Within MACE-MPA-0 (machine-learned potential), intermetallic NbWCo4 in F-43m is found to have a longitudinal acoustic velocity (polycrystalline average) of 5.548 km s⁻¹, a vt (polycrystal) of 2.733 km s⁻¹ and a θD from elastic constants of 395.1 K. Within r²SCAN, intermetallic AuSnCo6In4 in P3m1 is found to have a calculated density of 9.508 g/cm3, a mean distance to the closest neighbouring atom of 2.574 Å, a lattice parameter a of 4.299 Å, a c of 12.31 Å and a mean distance d_avg of the 14 nearest atoms from the Sn site of 3.239 Å. Ba2Au3Pb4As in P-4m2 was studied in r²SCAN, where its incompressibility equals 51 GPa. Within HSE06, NiRuCu3 in Imm2 (+2.25% shear strain between [010] and [100]) is found to have a computed band gap of 0.00 eV. cesium rubidium chromium fluoride (Cs2RbCrF6) in Fm-3m was studied in PBEsol+SOC, where its computed band gap equals 2.27 eV. Within r²SCAN, hafnium germanide (Hf3Ge2) in P4/mbm (+6.75% shear deformation between [001] and [110]) is found to have a mean distance to the closest neighbouring atom of 2.690 Å, a smallest first-neighbour distance of germanium of 2.637 Å and a distance from Ge to its farthest first-shell neighbor of 2.937 Å. Within PBEsol, intermetallic LaNiAl in C2/m is found to have a softest optical mode frequency at q = 0 (negative if unstable) of 79.99 cm-1. Cs3Cl2Br in P-3m1 was studied in PBEsol (remark: without LO-TO splitting), where its ω_max(Γ) equals 135 cm-1. Within PBEsol, indium gallium nitride (In3GaN4) in P3m1 is found to have a softest optical mode frequency at q = 0 (negative if unstable) of 63.36 cm-1. Mg3CuZn2CdSi2 in Amm2 was studied in PET-MAD-S 1.6 (machine-learned potential) (remark: without LO-TO splitting), where its ω_max(Γ) equals 307 cm-1. intermetallic Sr3CaAu6Ag2 in F222 (pressure: 1 GPa) was studied in r²SCAN, where its distance from Ca to its farthest first-shell neighbor equals 3.324 Å and its relative volume change equals -1.870 %. CrB-type scandium monosilicide (pressure: 8 GPa) was studied in r²SCAN, where its distance from Sc to its farthest first-shell neighbor equals 2.897 Å and its relative volume change equals -6.356 %. Within rVV10, C4Br4S3 in P-1 (pressure: 3 GPa) is found to have a mh* (harmonic average over directions) of 2.211 m₀. copper lead telluride (Cu2PbTe3) in Imm2 (with the lattice vectors of Cu2SnTe3) was studied in PBEsol, where its average DOS within approximately ±0.2 eV of the Fermi level equals 0.503 states/eV per atom. Within PBEsol, WNi4Al in F-43m is found to have a computed band gap of 0.00 eV. Within PET-MAD-S 1.6 (machine-learned potential), intermetallic Zr3Ru in Pm-3n is found to have a softest optical mode frequency at q = 0 (negative if unstable) of 80.17 cm-1. In experiments on NaHSe (phase not stated), the formation enthalpy is -0.402 eV/atom (298 K). NaHSe in P4mm was studied in HSE06+D3(BJ) (remark: doubtful: it includes the strain energy of another functional's geometry), where its ΔHf equals -0.59 eV/atom. Within r²SCAN, intermetallic WCrCo in Imma is found to have a cell volume per atom of 12.2 A^3/atom. Experiment gives Mo (Im-3m) a volume of 15.58 Å³/atom (diffraction). omega-molybdenum was studied in PBEsol, where its cell volume per atom equals 15.6 A^3/atom. CoFe3N4 in Pmm2 was studied in vdW-DF2 (remark: doubtful: it includes the strain energy of another functional's geometry), where its configurational energy (Pc ordering taken as zero) equals -1.104 meV atom⁻¹. MgPb3S2SeTe in I4mm was studied in r²SCAN, where its lattice parameter a equals 6.005 Å, its c equals 25.00 Å, its calculated density equals 6.755 g/cm3 and its mean distance to the closest neighbouring atom equals 2.779 Å. Within SCAN+rVV10, Cu3TaS3Te in R3m (+1% uniaxial strain along [1-100]) is found to have a mh* (harmonic average over directions) of 0.646 m₀. SrHOCl in P63mc (+1.5% biaxial strain in the (11-20) plane) was studied in MACE-MPA-0 (machine-learned potential), where its cell volume per atom equals 19.7 A^3/atom. Within MS-PBEl, rubidium silver phosphide (Rb2AgP) in Cmcm is found to have a ΔHf of -0.31 eV/atom. Within vdW-DF-cx, InNbH5 in Imma (remark: doubtful: it includes the strain energy of another functional's geometry) is found to have a ΔHf of 0.27 eV/atom. Within SevenNet-0 (machine-learned potential), Ru4SiGe in Pmn21 is found to have a cell volume per atom of 13.8 A^3/atom. Within r²SCAN, barium lead zirconium oxide (Ba2PbZr3O9) in C2 (+1.2% equibiaxial strain in (100)) is found to have a cell volume per atom of 15.1 A^3/atom. When C12H11Cl3CoN6 (P-1) is measured, the volume is 11.87 Å³/atom (100 K, diffraction). C12H11Cl3CoN6 in P-1 was studied in rVV10, where its cell volume per atom equals 11.7 A^3/atom. C20H12As4S4 in C2/c was studied in HSE06+D3(BJ) (remark: without LO-TO splitting), where its ω_max(Γ) equals 3261 cm-1. Within HSE06, Hg3Zn3Se4Te2 in Cm (+1.6% biaxial strain in the (100) plane, other dimensions held) is found to have a mean distance to the closest neighbouring atom of 2.587 Å, a smallest first-neighbour distance of tellurium of 2.657 Å and a distance from Te to its farthest first-shell neighbor of 2.817 Å. rhodochrosite (manganous carbonate) in R-3c (+2% axial strain in the [0001] direction) was studied in PBEsol, where its magnetization M equals 0.00 μ_B/atom. Within MACE-MPA-0 (machine-learned potential), intermetallic Ca2PdAu3Cd2 in P3m1 is found to have an arithmetic mean of the Voigt and Reuss shear moduli of 21.46 GPa, an E_Hill of 57.43 GPa, a C11 of 93.72 GPa, a C12 of 56.57 GPa, a C13 of 35.40 GPa and a C33 of 93.39 GPa.